Task: estimate the r2SCAN result for GeSn₇ [Cm, #8].
Answer: computed E_g 0.00 eV

Q: What does optB88-vdW give for Bi₂In₂Ni₃ [C2/m, #12] (+4.5% biaxial strain parallel to (100), zero out-of-plane strain)?
A: The computed E_g is 0.00 eV.

Q: What does PBEsol+D3 give for Nowotny–Juza lithium zinc nitride?
A: The computed E_g is 0.81 eV.
In experiments on it, the band gap is 1.91 eV (at an unstated temperature).

Q: What does HSE06 give for GaP₂Sc [P3m1, #156]?
A: The computed E_g is 1.65 eV.

Q: What does LDA give for S₈Ta₃W [Imm2, #44] (ε_biax = -2.4% in the (010) plane)?
A: The computed E_g is 0.00 eV.

Task: estimate the LDA result for As₂SeTe₂ [C2/m, #12] (at the lattice parameters of Sb₂SeTe₂).
Answer: computed E_g 0.00 eV
Experiment gives unstrained As2SeTe2 (amorphous) an optical gap of 1.2 eV (absorption gap extrapolated to 0 K).

Q: What does HSE06@PBE give for Cd3STe2 [P3m1]?
A: The computed E_g is 0.87 eV.

Q: What does PBE+D3(BJ) give for S₄WZr [P6̄m2, #187] (ε_biax = +1% in the (0001) plane)?
A: The computed E_g is 0.00 eV.

Q: What does PBE give for lacunar spinel GaS₈V₄ [F4̄3m, #216]?
A: The computed E_g is 0.00 eV.
When it is measured, the band gap is 0.26 eV (cubic lacunar spinel, single crystal, 300 K, infrared reflectivity).

Q: What does HSE06@PBE give for Ge2SbBiTe5 [P3m1]?
A: The computed E_g is 0.66 eV.

Q: What does GW (G0W0 from PBE) give for GeO₈Si₂Zr [C2/m, #12] (ε_biax = +0.8% in the (001) plane)?
A: The computed E_g is 4.93 eV.

Task: estimate the mBJ result for AlHf₂ORbS₅ [Amm2, #38].
Answer: computed E_g 1.75 eV